1. Ni₂Ge₂Se₃S [Fmm2]: r²SCAN density ρ 5.28 g/cm^3, energy relative to competing phases 228 meV atom⁻¹, atomization energy per atom 3.59 eV/atom, density of states at the Fermi energy 0.42 per eV per atom
2. pyrochlore Sm₂Zr₂O₇: r²SCAN K0 178 GPa; vs measured: bulk modulus = 173 GPa (ultrasonic pulse-echo)
3. Fe-Ni compound FeNi₂ [P-3m1]: r²SCAN K0 201 GPa
4. calcium yttrium selenide (Ca₂Y₂Se₅) [P-3m1]: G0W0 with spin-orbit coupling theoretical bandgap energy 3.3 eV